{"formula": "boron thiophosphate", "sg": "I4̄", "expt.": "BPS4 (I222): volume = 22.15 Å³/atom (diffraction)", "xc": "MACE-MPA-0 (machine-learned potential)", "volume [Å³ per atom]": 19.5}
{"formula": "AlInGaTe₂S₂", "sg": "Pm", "xc": "PBE", "volume [Å³ per atom]": 28.3}
{"formula": "ordered YPtSn₀.₇₅Ge₀.₂₅", "sg": "P4̄3m", "xc": "r2SCAN", "volume [Å³ per atom]": 23.6}
{"formula": "IrPtSi₂", "sg": "P2₁/m", "xc": "PBEsol", "volume [Å³ per atom]": 14.5}
{"formula": "Al₂Ge₂O₇", "sg": "C2/c", "expt.": "volume = 11.39 Å³/atom (diffraction)", "xc": "rigid-ion Morse (force field)", "volume [Å³ per atom]": 11.4}
{"formula": "SnSi₁₁", "sg": "C2", "xc": "LDA", "remark": "doubtful: it relaxed to a cell whose proportions differ from the given one's by over 8%", "volume [Å³ per atom]": 20.8}
{"formula": "ordered PdGe₀.₅Si₀.₅", "sg": "Pmn2₁", "xc": "SevenNet-l3i5 (machine-learned potential)", "volume [Å³ per atom]": 15.9}
{"formula": "Na₄SeSO₈", "sg": "F222", "xc": "r2SCAN", "volume [Å³ per atom]": 13.2}
{"formula": "MgSnGe₄O₆", "sg": "Pmm2", "xc": "rVV10", "volume [Å³ per atom]": 16.1}
{"formula": "NbAlN₂", "sg": "P3̄m1", "xc": "MACE-MPA-0 (machine-learned potential)", "volume [Å³ per atom]": 9.7}
{"formula": "CsRbAl2As2O7", "sg": "Imm2", "xc": "PBEsol", "volume [Å³ per atom]": 18.2}
{"formula": "BaMg₂Pb₂", "sg": "P4/nmm", "expt.": "volume = 30.27 Å³/atom (diffraction)", "xc": "PBEsol", "volume [Å³ per atom]": 29.8}
{"formula": "ZrFe₆SiGe₅", "sg": "P6̄m2", "xc": "PBEsol", "volume [Å³ per atom]": 12.9}
{"formula": "boron arsenide", "sg": "P6₃/mmc", "expt.": "BAs (F-43m): volume = 13.63 Å³/atom (diffraction)", "xc": "rev-vdW-DF2", "volume [Å³ per atom]": 18.3}
{"formula": "Cd₃SeTe₂", "sg": "Imm2", "xc": "PET-MAD-S 1.6 (machine-learned potential)", "volume [Å³ per atom]": 33.0}
{"formula": "ordered Hf₀.₅Zr₀.₅SeTe", "sg": "P2/m", "xc": "optB88-vdW", "volume [Å³ per atom]": 29.1}
{"formula": "germanium", "expt.": "volume = 22.63 Å³/atom (diffraction)", "xc": "SCAN", "volume [Å³ per atom]": 22.8}
{"formula": "half-Heusler TaFeSb", "sg": "F4̄3m", "xc": "r2SCAN", "volume [Å³ per atom]": 17.3}
{"formula": "ordered Sn₀.₇₅Ge₀.₂₅Te₀.₇₅Se₀.₂₅", "sg": "R3m", "xc": "PBEsol", "volume [Å³ per atom]": 29.0}
{"formula": "InGaSe2", "sg": "R3m", "xc": "PET-OMat-S+D3(BJ) (machine-learned potential)", "volume [Å³ per atom]": 26.8}
{"formula": "ordered SnMo₀.₅W₀.₅O₅", "sg": "Pm", "xc": "r²SCAN+SOC", "volume [Å³ per atom]": 15.9}
{"formula": "La₃AgAu₃Sn₄", "sg": "Cm", "xc": "PBEsol", "volume [Å³ per atom]": 24.2}
{"formula": "AgBiBa₆N₂", "sg": "P6̄m2", "xc": "PET-OMAD-S (machine-learned potential)", "volume [Å³ per atom]": 33.6}
{"formula": "PtSn₄", "sg": "Ccce", "expt.": "volume = 23.39 Å³/atom (diffraction)", "xc": "PET-OMat-S (machine-learned potential)", "volume [Å³ per atom]": 24.8}